CsSe4S5 [P1] was studied in r2SCAN+rVV10, where its volume equals 31.6 Å³ per atom.
ZnB2O4 [I-4] was studied in HSE06, where its volume equals 8.3 Å³ per atom.
monoclinic Bi2O3 was studied in r2SCANh, where its volume equals 16.7 Å³ per atom. In experiments on Bi2O3 (P21/c), the volume is 16.47 Å³/atom (diffraction).
Sr7Ag7CuCd(AsO4)8 [Cm] was studied in r2SCANh, where its volume equals 14.6 Å³ per atom.
Ag3Mg2AsO6 [P6_3/mcm] was studied in r²SCAN, where its volume equals 12.1 Å³ per atom.
Ru4PoTe7 [R3] was studied in r2SCAN+rVV10, where its volume equals 22.4 Å³ per atom.
Zr3Nb2Ge3 [P6_3/mcm] was studied in r²SCAN, where its volume equals 18.6 Å³ per atom.
Zn75In4Cr25N104 [P1] (no spin) was studied in r²SCAN, where its volume equals 11.5 Å³ per atom.